Computed values

When Fr3Cs3H2Cl4 (C2/m) is calculated with DFT (r2SCAN), the Cl-site bond length averaged over the 6 nearest neighbours is 3.518 angstrom.
When Mo₂CoB₂ (Immm) (+0.5% (001) biaxial strain) is calculated with rev-vdW-DF2, the density of states within about 0.2 eV of the Fermi energy is 0.538 states/eV per atom.
We ran DFT (r2SCAN) on V₅Al (Cmmm) (under an applied pressure of 20 GPa) (remark: without LO-TO splitting) and found that its top zone-centre optical mode is 450 cm-1.
When Pd₇In (I4/mmm) is calculated with GFN1-xTB (tight binding), the atomic volume is 16 A^3/atom.
When BaSrGa₄O₈ (P3̄1m) is calculated with MACE-MPA-0 (machine-learned potential), the minimum optical phonon frequency ω_min at the Γ point (imaginary modes negative) is -62.64 cm-1.
When AgGaSe₂ (P4̄m2) (fixed AgAlSe₂ cell) is calculated with DFT (LDA), the calculated energy gap is 0.0 eV. As measured, unstrained AgGaSe2 (I-42d) has a band gap of 1.8 eV (powder, optical band gap).
We ran MACE-MPA-0 (machine-learned potential) on MnFe₂Ni (R3̄m) and found that its arithmetic mean of the Voigt and Reuss shear moduli is 68.67 GPa, its Hill-averaged Young's modulus is 179.4 GPa, its elastic stiffness constant C11 is 283.0 GPa, its elastic stiffness constant C12 is 120.3 GPa, its elastic stiffness constant C13 is 64.72 GPa and its elastic stiffness constant C33 is 326.0 GPa.
We ran N12 on 2H-GaAs and found that its relative energy vs. the sphalerite-type polymorph is 10.94 meV per atom.
When BiSbAs₂ (R3m) (+1% [11̄00] uniaxial strain) is calculated with r2SCAN+D3(BJ), the avg. transverse strain ε_T is -0.325 %.
When Mo₄ZnAlC₂ (P6̄m2) is calculated with hybrid DFT (HSE06), the atomic volume is 13 A^3/atom.
When GaAl₄PAs₄ (Imm2) (under an applied pressure of 3 GPa) is calculated with optB86b-vdW, the atomic volume is 22 A^3/atom.
We ran DFT (r2SCAN) on YAP (YAlO₃) (-1.2% [100] uniaxial strain) and found that its static relative permittivity is 17. In experiments on unstrained YAlO3 (Pnma), the static permittivity is 16 (300 K, at 10 GHz).
When Na₃HgF₆ (R3) is calculated with HSE12s, the minimum optical phonon frequency ω_min at the Γ point (imaginary modes negative) is -595.6 cm-1.
When ordered MgS₀.₅Te₀.₅ (R3m) (+3% (0001) biaxial strain) is calculated with DFT (PBEsol), the atomic volume is 29 A^3/atom.
When Ga₂O₃ (Pnnm) is calculated with DFT (r2SCAN), the mass per unit volume is 4.315 g/cm3, the average nearest-neighbor distance is 1.797 angstrom, the lattice parameter a is 4.631 angstrom, the b lattice parameter is 9.966 angstrom, the length of lattice vector c is 3.126 angstrom and the Ga-site bond length averaged over the 4 nearest neighbours is 1.846 angstrom. Measurements on Ga2O3 (corundum, R-3c) find a density of 6.44 g/cm³ (calculated from unit cell).
We ran hybrid DFT (HSE06) on TiMnRu₂ (P4/mmm) and found that its atomic volume is 14 A^3/atom.
We ran DFT (PBEsol) on VNi (P2₁/m) and found that its shear sound speed (polycrystalline) is 3.438 km s⁻¹ and its Debye temperature from elastic constants is 507.9 K.
We ran BEEF-vdW on AlB₄N₅ (I4̄) and found that its elastic stiffness constant C13 is 180.6 GPa, its elastic stiffness constant C33 is 602.4 GPa, its elastic stiffness constant C44 is 320.5 GPa, its Poisson's ratio (Hill) is 0.171, its calculated Vickers hardness (empirical relation) is 40.22 GPa and its polycrystalline longitudinal sound velocity is 13.99 km s⁻¹.
We ran r2SCAN-L on Y₂PdGe (Amm2) and found that its heat of formation is -0.9 eV atom⁻¹.
We ran BEEF-vdW on Pt₄Pd₃Al (I4/mmm) and found that its density of states within about 0.2 eV of the Fermi energy is 1.160 states/eV per atom.
When Y₂AsTe (R3̄m) (fixed Y₂PTe cell) is calculated with DFT (r2SCAN), the ρ_ab (phonon-limited, 300 K) is 18.17 micro-ohm cm, the c-axis resistivity due to electron-phonon scattering at room temperature is 35.27 micro-ohm cm, the electron-phonon coupling strength λ is 0.284 and the electron MFP at room temperature is 9.459 nm.
When AuAlS₂ (R3̄m) is calculated with DFT (r2SCAN), the highest Γ-point phonon frequency of the simulation cell is 468.7 cm-1.
We ran DFT (r2SCAN) on Cd₂Zn₃Se₃Te₂ (R3m) (+1% (112̄0) biaxial strain) and found that its strain along the (112̄0) plane normal is -0.813 %.
We ran DFT (PBEsol) on Zn₄S₂SeTe (Amm2) and found that its minimum optical phonon frequency ω_min at the Γ point (imaginary modes negative) is 46.74 cm-1.
We ran rVV10 on Hg2AsI2 (P-1) (at 2 GPa) and found that its atomic volume is 32 A^3/atom.
When Ta₂NiAl₃ (P6₃/mmc) is calculated with hybrid DFT (HSE06) (remark: without LO-TO splitting), the top zone-centre optical mode is 552 cm-1.
We ran MACE-MPA-0 (machine-learned potential) on GeSi₁₀C (P3m1) (-0.75% (112̄0) biaxial strain) (remark: without LO-TO splitting) and found that its top zone-centre optical mode is 646 cm-1.
We ran WC+SOC on Nb2Ru (I4/mmm) and found that its calculated energy gap is 0.0 eV.
When Hg₂Mg₃S₄Se (R3m) is calculated with PET-OMat-S (machine-learned potential), the atomic volume is 25 A^3/atom.
When CaLa₂Hg₃ (P4/mmm) is calculated with HSEsol, the atomic volume is 28 A^3/atom.
We ran r2SCAN+rVV10 on Fe3PbSi2 (P-6m2) and found that its atomic volume is 16 A^3/atom.
We ran DFT (PBEsol) on L12 Ni₃Ga and found that its net spin moment is 0.2 μ_B/atom. Experiment gives Ni3Ga (Pm-3m) a saturation moment per atom of 0.122 μB (doped with 1 at.% Fe; printed per Fe atom, magnetization).